DFT results

Within DFT (r2SCAN), trigonal Pb7Ge4Si [P3m1, No. 156] (constrained to the Sn7Ge4Si lattice) is found to have a density of states within about 0.4 eV of the Fermi level of 0.211 states/eV per atom.
tetragonal ZrSc7As4 [I-42m, No. 121] was studied in DFT (r2SCAN), where its density of states within about 0.4 eV of the Fermi level equals 0.710 states/eV per atom.
Within PBEsol+SOC, cubic TaNi2 [Fd-3m, No. 227] is found to have a density of states within about 0.4 eV of the Fermi level of 1.250 states/eV per atom.
Within DFT (r2SCAN), cubic TiPd3Si8 [Pm-3m, No. 221] (constrained to the NiPd3Si8 lattice) is found to have a density of states within about 0.4 eV of the Fermi level of 0.343 states/eV per atom.
Within DFT (LDA), tetragonal Y3Ru2Au [P4/mmm, No. 123] is found to have a density of states within about 0.4 eV of the Fermi level of 0.538 states/eV per atom.
Within optPBE-vdW, trigonal ordered Zr0.5Ti0.5 [P-3m1, No. 164] (superlattice with 4/4 periodicity) is found to have a density of states within about 0.4 eV of the Fermi level of 1.410 states/eV per atom.
Within DFT-PBEsol, WC-type MoN [P-6m2, No. 187] is found to have a density of states within about 0.4 eV of the Fermi level of 0.537 states/eV per atom, a shear modulus (Hill average) of 184.7 GPa, a Young's modulus (Hill average) of 476.5 GPa, an elastic constant C11 of 650.5 GPa, an elastic constant C12 of 192.4 GPa and an elastic constant C13 of 241.1 GPa. Experiment gives MoN (P63mc) a shear modulus of 190 GPa (ultrasonic sound velocities).
monoclinic ordered ZrPtSTe2.5Se0.5 [Cm, No. 8] was studied in MS-PBEl, where its density of states within about 0.4 eV of the Fermi level equals 0.245 states/eV per atom.
Y3ZnHgIn [I4/mmm] was studied in DFT-PBEsol, where its density of states within about 0.4 eV of the Fermi level equals 0.800 states/eV per atom, its shear modulus (Hill average) equals 28.68 GPa, its Young's modulus (Hill average) equals 75.59 GPa, its highest zone-centre vibration of the computed cell equals 175.8 cm⁻¹, its energy of mixing from Y3Zn2In and Y3Hg2In in the P4/mmm structure equals 10.81 meV/atom and its Poisson's ratio (Hill average) equals 0.318.
Within DFT-PBEsol, Au4In7Pd [P-43m] is found to have a density of states within about 0.4 eV of the Fermi level of 0.411 states/eV per atom and a highest zone-centre vibration of the computed cell of 160.2 cm⁻¹.
Within DFT (r2SCAN), L12 VNi3 [Pm-3m] (remark: doubtful) is found to have a density of states within about 0.4 eV of the Fermi level of 0.948 states/eV per atom.
Within DFT-PBEsol, monoclinic W4NbMo3 [Cm, No. 8] is found to have a density of states within about 0.4 eV of the Fermi level of 0.492 states/eV per atom, a shear modulus (Hill average) of 134.0 GPa, a Young's modulus (Hill average) of 348.3 GPa, a highest zone-centre vibration of the computed cell of 278.5 cm⁻¹, an energy of mixing from WMo and WNb in the P21/m structure of -29.07 meV/atom and a Poisson's ratio (Hill average) of 0.299.
Within DFT (r2SCAN), orthorhombic LaGaAl [Amm2, No. 38] is found to have a density of states within about 0.4 eV of the Fermi level of 0.545 states/eV per atom, a Drude plasma energy (mean over directions) of 3.773 eV and a resistivity times mean free path, ρλ (mean over directions) of 18.30 10⁻¹⁶ Ω m².
orthorhombic ordered Hf0.25Zr0.75Au2 [Immm, No. 71] was studied in hybrid DFT (HSE06), where its density of states within about 0.4 eV of the Fermi level equals 0.358 states/eV per atom.
Within DFT (r2SCAN), Zr6ScGa2C3 [C2/m] is found to have a density of states within about 0.4 eV of the Fermi level of 0.735 states/eV per atom.
HfPtSe2Te2 [C2/m] was studied in HSE12, where its density of states within about 0.4 eV of the Fermi level equals 0.108 states/eV per atom.